- CaSi4O9 (space group C2, monoclinic): DFT (r2SCAN) mean atomic volume 10.6 Å³ per atom
- Rb2Hf5TaN9 (space group Cm, monoclinic): DFT (r2SCAN) mean atomic volume 15.1 Å³ per atom
- Sr2Ca3V3O13 (space group P63/m, hexagonal): r2SCAN+U mean atomic volume 14.3 Å³ per atom
- Ru3Nb5O16 (space group P1): DFT (r2SCAN) mean atomic volume 11.2 Å³ per atom
- Cu4In4PTe7 (space group F-43m): DFT (r2SCAN) mean atomic volume 29.0 Å³ per atom
- PrNi5 (space group P6/mmm): DFT (r2SCAN) mean atomic volume 13.9 Å³ per atom [measured: volume = 14.12 Å³/atom (diffraction)]
- Rb2GeW3O12 (space group P4332): DFT (r2SCAN) mean atomic volume 14.4 Å³ per atom
- BWO (Bi2WO6) (space group P212121, orthorhombic): DFT (r2SCAN) mean atomic volume 14.7 Å³ per atom [measured: Bi2WO6 (Pca21): volume = 13.55 Å³/atom (diffraction)]
- B8 aluminum arsenide: DFT (r2SCAN) mean atomic volume 18.1 Å³ per atom [measured: AlAs (F-43m): volume = 22.67 Å³/atom (diffraction)]
- Mg32TeSe25S6 (space group P-6m2, hexagonal): DFT (r2SCAN) mean atomic volume 20.2 Å³ per atom
- ScZrW2MoC5 (space group Pmn21, orthorhombic): DFT (r2SCAN) mean atomic volume 11.1 Å³ per atom
- CdZn3Se4 (space group I-42m, tetragonal): r2SCAN+rVV10 mean atomic volume 23.8 Å³ per atom
- Pr2AlO3N (space group Immm, orthorhombic): DFT (r2SCAN) mean atomic volume 12.8 Å³ per atom
- Zn8In3Ga5O20 (space group R3m, rhombohedral): DFT (r2SCAN) mean atomic volume 11.6 Å³ per atom
- ZnInAsTe (space group Cc, monoclinic), without spin polarization: r2SCAN+rVV10 mean atomic volume 28.1 Å³ per atom
- Ti5CuAl4 (space group P4/m, tetragonal), without spin polarization: DFT (r2SCAN) mean atomic volume 15.6 Å³ per atom
- CuZn2GaTe4 (space group I-42m, tetragonal): r2SCAN+rVV10 mean atomic volume 27.6 Å³ per atom
- PbGd8O13 (space group R-3m, rhombohedral): DFT (r2SCAN) mean atomic volume 14.5 Å³ per atom
- Zr3Rh4Si4 (space group Immm, orthorhombic): DFT (r2SCAN) mean atomic volume 15.6 Å³ per atom
- Fe4Pd4B (space group I4/mmm, tetragonal): DFT (r2SCAN) mean atomic volume 13.3 Å³ per atom
- SrPdO3 (space group Pnma): r2SCAN+rVV10 mean atomic volume 13.3 Å³ per atom
- In3AlS6 (space group I41/amd): hybrid DFT (HSE06) mean atomic volume 22.5 Å³ per atom
- Hf3GeO2(AsO4)4 (space group Cm, monoclinic): DFT (r2SCAN) mean atomic volume 13.3 Å³ per atom
- FeCo4Pt4 (space group C2/m, monoclinic): DFT (r2SCAN) mean atomic volume 13.3 Å³ per atom
- Rh2CuBi6 (space group Cm): DFT (r2SCAN) mean atomic volume 25.7 Å³ per atom
- Sr5Bi2O2 (space group Pbam, orthorhombic): DFT (r2SCAN) mean atomic volume 28.8 Å³ per atom
- K2Sn2O3 (space group Pmmn, orthorhombic): r2SCAN+rVV10 mean atomic volume 20.4 Å³ per atom [measured: K2Sn2O3 (R-3m): volume = 21.28 Å³/atom (diffraction)]
- Cr12As24H (space group Pm), no spin: DFT (r2SCAN) mean atomic volume 14.9 Å³ per atom
- Ca2TaN3 (space group C2/c, monoclinic): DFT (r2SCAN) mean atomic volume 15.8 Å³ per atom
- CaHfSiO5 (space group C2/c, monoclinic): DFT (r2SCAN) mean atomic volume 12.7 Å³ per atom
- Tl2ZnSnS4 (space group I-42m, tetragonal): DFT (r2SCAN) mean atomic volume 25.1 Å³ per atom
- orthorhombic InS (space group Pnnm): r2SCAN+rVV10 mean atomic volume 23.8 Å³ per atom [measured: volume = 23.29 Å³/atom (diffraction)]